Simulation summary

| Formula | Symmetry | System | Theory | Remark | Result | measured |
|---|---|---|---|---|---|---|
| Sc₂STe₂ | R3̄m, no. 166 | +0.8% (0001) biaxial strain | r2SCAN+rVV10 | - | unit cell dimension a 3.958 angstrom; lattice constant c 29.28 angstrom; mass per unit volume 4.730 g/cm³; average nearest-neighbor distance ⟨dNN⟩ 2.795 angstrom; shortest S nearest-neighbour distance 2.779 angstrom; distance from S to its farthest first-shell neighbor 2.779 angstrom | - |
| BaAuP | I-4m2 | on the lattice of SrAuP | DFT (r2SCAN) | - | elastic constant C33 175.0 GPa; elastic constant C44 36.53 GPa; ν (Hill average) 0.314; polycrystalline longitudinal sound velocity 4.238 km s⁻¹; vt (polycrystal) 2.208 km s⁻¹; Debye temperature (elastic) 257.6 K | - |
| C₆H₆N₂O₂Te | P1̄, no. 2 | at 1.5 gigapascals | PET-OMat-S+D3(BJ) (machine-learned potential) | without LO-TO splitting | ω_max(Γ) 3322 cm-1 | - |
| InBi₂Se₄Cl | C2/m, no. 12 | - | DFT (PBEsol) | - | unit cell dimension a 12.78 angstrom; b-axis lattice constant 4.041 angstrom; lattice constant c 8.752 angstrom; mass per unit volume 7.202 g/cm³; average nearest-neighbor distance ⟨dNN⟩ 2.804 angstrom; β angle of the conventional unit cell 115.6 ° | - |
| PtTaS₃Se | P3m1, no. 156 | - | DFT-LDA | doubtful: it includes the strain energy of another functional's geometry | ΔHf -0.75 eV per atom | - |
| ZnCd₂S₂Se | P3m1, no. 156 | at 6 gigapascals | WC | - | calculated minimum direct energy gap 0.616 eV | - |
| AlGaNAs | Pmm2 | Pmm2 order with 67% unlike pairs | DFT (r2SCAN) | - | unit cell dimension a 3.540 angstrom; b-axis lattice constant 3.624 angstrom; lattice constant c 15.02 angstrom; mass per unit volume 4.799 g/cm³; average nearest-neighbor distance ⟨dNN⟩ 2.097 angstrom | - |
| Zr2V3Mo2 | R-3m | - | DFT (PBEsol) | - | bulk modulus 172 GPa | - |
| Y₈C₂BiAs₃ | Amm2, no. 38 | constrained to the Y₈C₂BiSb₃ lattice | BEEF-vdW | - | average DOS within approximately ±0.4 eV of the Fermi level 0.753 states/eV per atom | - |
| GaNb₂Cl₆ | C2/m, no. 12 | - | N12 | - | average DOS within approximately ±0.2 eV of the Fermi level 0.147 states/eV per atom | - |
| AlTi₄N₃ | P6₃/mmc, no. 194 | +1% (101̄0) biaxial strain | DFT (PBEsol) | - | volume 11.2 Å³/atom | unstrained AlTi4N3 (P63/mmc): volume 11.33 Å³/atom (diffraction) |
| RbBrF₂ | R3̄m, no. 166 | constrained to the CsBrF₂ lattice | vdW-DF-cx | - | bulk modulus 8 GPa | - |
| Na₂TeO₄ (sodium tellurate) | Cmcm, no. 63 | - | MACE-MPA-0 (machine-learned potential) | - | volume 16.2 Å³/atom | Na2TeO4 (Pbcn): volume 13.22 Å³/atom (diffraction) |
| K₂SnF₆ (potassium hexafluorostannate) | Fm3̄m, no. 225 | - | DFT (r2SCAN) | - | conduction-band effective mass 0.70 m₀ | - |
| Sn₂Al₂O₇ | C2/c, no. 15 | constrained to the Al₂Ge₂O₇ lattice | DFT (r2SCAN) | - | calculated minimum direct energy gap 2.771 eV | - |
| D019 Co₃Mo | P6₃/mmc, no. 194 | +0.5% (0001) biaxial strain | DFT (PBEsol) | - | average DOS within approximately ±0.2 eV of the Fermi level 0.828 states/eV per atom; degree of spin polarisation around EF -0.94 %; largest on-site spin moment 0.315 μ_B; strain energy per atom 0.986 meV/atom; mean biaxial stress (tension positive) 2.921 GPa | - |